DFT results

LDA predicts that BiCl4Cu2S2Sb (space group Amm2) has an effective mass of electrons of 0.41 mₑ.
PBEsol predicts that CsLi3Ta4O12 (space group Im-3) has a ΔH_f of -2.65 eV atom⁻¹.
PBEsol gives Ag2Br6CsRb (space group P4/mmm) (P4/mmm order with 67% unlike pairs) a calculated band gap of 0.00 eV.
HSE06 gives BiFPbSe2 (space group P4/nmm) (on the lattice of BaBiSe2F) a threshold energy for strong absorption (10 per micrometer) of 1.568 eV, a reflectivity at 589 nm of 41.84 %, a real refractive index (589 nm) of 4.243, an extinction coefficient at 589 nm of 1.301, a real refractive index (193 nm) of 1.383 and an extinction coefficient at 193 nm of 1.773.
rev-vdW-DF2 predicts that ZrMo2O8 (space group P-3m1) (+2% uniaxial strain along [11-20]) (remark: doubtful: the cells may differ in a second way, such as a distortion that only some of them made, so their differences needn't come from the stated change) has an orientationally averaged effective hole mass (harmonic average) of 2.357 mₑ and a uniaxial stress σ (positive in tension) of 0.081 GPa.
evGW0@r²SCAN predicts that AsPPb2Rb2 (space group R3m) has a calculated band gap of 0.47 eV.
PET-OMat-S (machine-learned potential) predicts that CoS8Ti4 (space group C2/m) has a ΔH_f of -1.22 eV atom⁻¹.
HSE06 predicts that As3In4N (space group P3m1) (+3% uniaxial strain along [0001]) has a density of states N(E) averaged over approximately E_F ± 0.2 eV of 0.071 states/eV per atom, a strain-induced change in total energy of 7.437 meV per atom and a uniaxial stress σ (positive in tension) of 3.193 GPa.
HSE06@PBE predicts that CdHfO3 (space group R-3) (at 6 GPa) has a calculated band gap of 4.73 eV.
EAM (force field) predicts that Zr4Ti4CuAg3 (space group I4mm) (remark: doubtful: it relaxed to a cell whose proportions differ from the given one's by over 8%) has a V/N of 18.8 Å3/atom.
HSEsol predicts that Cs2F4Ni (space group I4/mmm) (remark: doubtful) has an orientationally averaged effective hole mass (harmonic average) of 9.097 mₑ.
MGGAC predicts that Na2ZnBr4 (space group Cmmm) (+2% biaxial strain in the (001) plane, other dimensions held) (remark: doubtful) has an orientationally averaged effective hole mass (harmonic average) of 1.364 mₑ.
r2SCAN predicts that TaV2Ge2 (space group P4/mbm) (+2% uniaxial strain along [100], other dimensions held) has a reflectivity at 589 nm of 52.69 %, a real refractive index (589 nm) of 3.163, an extinction coefficient at 589 nm of 3.068, a real refractive index (193 nm) of 2.332 and an extinction coefficient at 193 nm of 2.679.
r2SCAN gives Al4CO4 (space group Cmc21) a ΔH_f of -2.57 eV atom⁻¹. Measurements on Al4CO4 (Cmc21) find a formation enthalpy of -2303 kJ/mol (powder, 298.15 K, vapour pressure measurements).
PBEsol gives Ga2Se6Zn3 (space group R3) a V/N of 23.4 Å3/atom.
HSEsol predicts that AlCu4Ga (space group Pmc21) (on the lattice of Au4AlGa) has a calculated band gap of 0.00 eV.